DFT results

Crystal; Space group; Case; Functional; Remark; Top optical phonon [cm⁻¹]; lab value
Zn2SSe; R3m; +2.4% uniaxial strain along [0001]; DFT (PBEsol); without LO-TO splitting; 289; -
rhombohedral Ag3Mg2Zn; No. 166; -; DFT (PBE); without LO-TO splitting; 288; -
rutile (O2Ti); -; [001] axis strained uniaxially by -0.8%; DFT (PBE); without LO-TO splitting; 771; unstrained O2Ti (P42/mnm): highest zone-centre phonon 828 cm⁻¹ (300 K, polarised Raman)
monoclinic HfNb2O8Zr; No. 6; -; SevenNet-l3i5 (machine-learned potential); "doubtful: it relaxed to a cell whose proportions differ from the given one's by over 8%; without LO-TO splitting"; 616; -
TiS2; P-3m1; -; GFN1-xTB (tight binding); "doubtful: it relaxed to a cell whose proportions differ from the given one's by over 8%; without LO-TO splitting"; 312; -
GaAl2P3; P3m1; -; DFT (PBEsol); without LO-TO splitting; 441; -
cubic Ba2PSbSe6; No. 225; -; MACE-MPA-0 (machine-learned potential); without LO-TO splitting; 181; -
tetragonal AgAl2Co; No. 123; [001] axis strained uniaxially by +1%; DFT (PBEsol); without LO-TO splitting; 351; -
CdZn4S5; R3m; -; PET-OMat-S (machine-learned potential); without LO-TO splitting; 332; -
cubic perovskite Br3CsGe; -; -; r2SCAN meta-GGA; without LO-TO splitting; 83; Br3CsGe (R3m): highest zone-centre phonon 160 cm⁻¹ (powder, unpolarised Raman)
cubic InPdY; No. 216; -; DFT (PBE); without LO-TO splitting; 148; -
orthorhombic Br3Cs2Ge2I3; No. 47; -; DFT (PBE); without LO-TO splitting; 121; -